| Formula | Symmetry | Case | measured | Theory | Remark | Result |
|---|---|---|---|---|---|---|
| C4H14Br2CoN2O6 | #14 | - | - | r²SCAN | doubtful | hole conductivity effective mass (directional harmonic mean) 5.158 mₑ |
| C8H6Te2 | #14 | - | - | HSE06+D3(BJ) | without LO-TO splitting | maximum zone-center phonon frequency (no LO-TO splitting) 3242 cm^-1 |
| Pb2MnReO6 | Fm-3m | - | - | r2SCAN-L | - | N(E) within ~0.2 eV of EF 0.742 states/eV per atom; spin polarization near EF 53.90 %; maximum site-projected spin moment 3.586 μB |
| TaCo4Ge5 | #123 | - | - | r2SCAN+rVV10 | - | V/N 12.9 Å3/atom |
| ordered Ta0.5Nb0.5RuCu2 | #25 | - | - | r²SCAN | - | V/N 13.7 Å3/atom |
| ordered In0.25Al0.75P0.5Sb0.25As0.25 | #8 | -2% (100) biaxial strain | - | HSE06 | doubtful | conduction-band effective mass 0.31 mₑ |
| NiVO4 | #74 | - | - | PBEsol | doubtful | formation energy from the elements -1.67 eV atom⁻¹ |
| Fe3InSn2 | #191 | under an applied pressure of 12 GPa | - | r²SCAN | - | magnetic moment 0.00 μ_B/atom |
| BaTa4C6 | #123 | - | - | SevenNet-0 (machine-learned potential) | - | modulus of rigidity (Hill average) 66.58 GPa; VRH Young's modulus 177.8 GPa; C11 378.6 GPa; C12 105.2 GPa; C13 107.0 GPa; C33 253.0 GPa |
| silver chromium thiophosphate (AgCrP2S6) | #13 | - | volume = 20.32 Å³/atom (diffraction) | rev-vdW-DF2 | not the ground state | V/N 20.1 Å3/atom |
| Hf2O | P-3m1 | - | - | LAK | - | N(E) within ~0.2 eV of EF 0.210 states/eV per atom; avg. Fermi velocity vF 6.812 10⁵ m/s |
| SnPb4Se5 | #166 | ε_[1-100] = +1.2%, uniaxial | - | HSE06 | - | calculated band gap 0.45 eV |
| Pb2HgSnTe4 | P2/m | - | - | HSE06 | doubtful: it includes the strain energy of another functional's geometry | formation energy from the elements -0.29 eV atom⁻¹ |
| Sr2AuPd3Ga4 | #115 | - | - | r²SCAN | - | V/N 20.4 Å3/atom |
| ZrSnSe4 | #10 | - | - | r2SCAN+rVV10 | - | ρ 5.550 g/cm3; average nearest-neighbor distance 2.693 Å; a-axis length 6.186 Å; length of lattice vector b 3.801 Å; lattice constant c 6.695 Å; β angle of the conventional unit cell 91.88 deg |
| ScInGaAlS6 | #146 | - | - | SevenNet-0+D3(BJ) (machine-learned potential) | - | lowest q = 0 optical phonon frequency ν_opt (minus sign if imaginary) 59.80 cm^-1 |